Calculated properties

TlInCuCl2Br2 (space group No. 65) by WC → formation energy -0.81 eV per atom
γ-TiAl (space group P4/mmm) by r2SCAN meta-GGA → formation energy -0.45 eV per atom; vs expt.: formation enthalpy -72.7 kJ/mol, or -0.377 eV per atom
BaSi2 (space group No. 191) by HSE06 hybrid DFT (remark: doubtful: it includes the strain energy of another functional's geometry) → formation energy -0.33 eV per atom; vs expt.: BaSi2 (Pnma): formation enthalpy -140 kJ/mol (powder, Knudsen effusion vapour pressures)
Hf2IrGe2 (space group P4/mbm) by rSCAN (remark: doubtful: it includes the strain energy of another functional's geometry) → formation energy -0.80 eV per atom
Bi5Sb3O14 (space group No. 2) by r2SCAN meta-GGA (remark: doubtful: it includes the strain energy of another functional's geometry) → formation energy -1.36 eV per atom
Sc5SeP4 (space group R-3m) by PET-MAD-S 1.6 (machine-learned potential) → formation energy -1.76 eV per atom
Sr2InBiO2Te3 (space group No. 8) by r2SCAN meta-GGA → formation energy -1.57 eV per atom
Nb3V3RhGa (space group R3) by PET-OMat-S (machine-learned potential) → formation energy -0.20 eV per atom
Ba2GaSe (space group No. 63) by DFT (PBEsol) → formation energy -1.17 eV per atom
Sc3Sb2Se (space group Immm) by optB88-vdW → formation energy -1.24 eV per atom
WCo4Pt (space group No. 216) by DFT-LDA (remark: doubtful: it includes the strain energy of another functional's geometry) → formation energy -0.09 eV per atom
La3Ni2Ge2 (space group No. 71) by HSE06 hybrid DFT → formation energy -0.70 eV per atom
HfRhAgSn (space group No. 216) by DFT (PBEsol) → formation energy -0.42 eV per atom
Ru6Al5P (space group No. 71) by r2SCAN meta-GGA → formation energy -0.72 eV per atom
Ag2HgSiS2Se2 (space group No. 5) by vdW-DF3-opt2 (remark: doubtful: it includes the strain energy of another functional's geometry) → formation energy -0.30 eV per atom
Ag4Ga (space group No. 121) by PET-OMat-S (machine-learned potential) → formation energy 0.07 eV per atom
Au2Ag3NiIn2 (space group No. 38) by r2SCAN meta-GGA → formation energy -0.05 eV per atom
Sn2Pb9Si5 (space group No. 160) by PET-OMat-S (machine-learned potential) → formation energy 0.35 eV per atom
Zr4Fe7Ge6 (space group No. 229) by r2SCAN meta-GGA (remark: doubtful: it includes the strain energy of another functional's geometry) → formation energy -0.30 eV per atom
CdHg3Se3Te (space group No. 38) by DFT (PBEsol) → formation energy -0.26 eV per atom
Fe2AsCl (space group No. 160) by DFT (PBEsol) → formation energy 0.05 eV per atom
C3H9Br2ISe (space group No. 15) by BEEF-vdW (remark: doubtful: it includes the strain energy of another functional's geometry) → formation energy -0.22 eV per atom
ordered HfSe2.5S0.5 (space group No. 6) by rev-vdW-DF2 → formation energy -1.08 eV per atom
AuCu5P (space group No. 123) by revTPSS → formation energy 0.00 eV per atom